ringwoodite (Mg2SiO4): calculated and measured properties

Highest zone-center phonon (calculated without LO-TO splitting)
- experiment: 834 cm⁻¹ (Raman)
- experiment: 837 cm⁻¹ (spinel, powder, micro-Raman)
- calculated, r2SCAN+D3(BJ): 842.4 cm⁻¹
- calculated, MACE-MPA-0 (machine-learned potential): 770 cm⁻¹
- calculated, r2SCAN+D4: 838.2 cm⁻¹
- calculated, PBE+D3(BJ): 794.4 cm⁻¹
- calculated, AM05: 809.8 cm⁻¹
- calculated, WC: 792.2 cm⁻¹
- calculated, r2SCAN: 833 cm⁻¹
- calculated, PBEsol: 810.3 cm⁻¹
- calculated, PBEsol+D3(BJ): 824.9 cm⁻¹
- calculated, rigid-ion Morse (force field): 881.1 cm⁻¹
- calculated, r2SCAN+U: 833 cm⁻¹
- calculated, PBE: 793.5 cm⁻¹

Lattice constant a
- experiment: 8.071 Å (ringwoodite)
- experiment: 8.076 Å (γ (spinel), 300 K, X-ray diffraction)
- calculated, r2SCAN: 8.052 Å
- calculated, PBE: 8.149 Å
- calculated, PBEsol: 8.077 Å
- calculated, HSE06: 8.057 Å

C44
- experiment: 126 GPa (γ, ringwoodite, spinel, 298 K)
- experiment: 131 GPa (ringwoodite (γ), single crystal, Brillouin scattering)
- calculated, rigid-ion Morse (force field): 107.4 GPa
- calculated, PBEsol: 127.7 GPa
- calculated, PBE: 121.1 GPa
- calculated, r2SCAN: 140 GPa
- calculated, MACE-MPA-0 (machine-learned potential): 121.2 GPa

Shear modulus
- experiment: 119 GPa (single crystal, Brillouin scattering)
- experiment: 120.4 GPa (single crystal, Brillouin spectroscopy)
- calculated, r2SCAN+U: 129 GPa
- calculated, rigid-ion Morse (force field): 98.74 GPa
- calculated, PBEsol: 119.1 GPa
- calculated, PBE: 113 GPa
- calculated, HSE06: 126 GPa
- calculated, r2SCAN: 129 GPa
- calculated, MACE-MPA-0 (machine-learned potential): 109.1 GPa
- calculated, r2SCAN+rVV10: 130 GPa

C11
- experiment: 327 GPa (γ, ringwoodite, spinel, 298 K)
- calculated, r2SCAN: 344 GPa
- calculated, PBEsol: 327.4 GPa
- calculated, MACE-MPA-0 (machine-learned potential): 285.5 GPa
- calculated, rigid-ion Morse (force field): 298.3 GPa
- calculated, PBE: 301.5 GPa

Transverse speed of sound
- experiment: 5.78 km/s (ringwoodite, 298 K, isotropic aggregate)
- experiment: 5.77 km/s (ringwoodite, anhydrous)
- calculated, MACE-MPA-0 (machine-learned potential): 5.65 km/s
- calculated, r2SCAN: 6.01 km/s
- calculated, PBEsol: 5.794 km/s
- calculated, rigid-ion Morse (force field): 5.351 km/s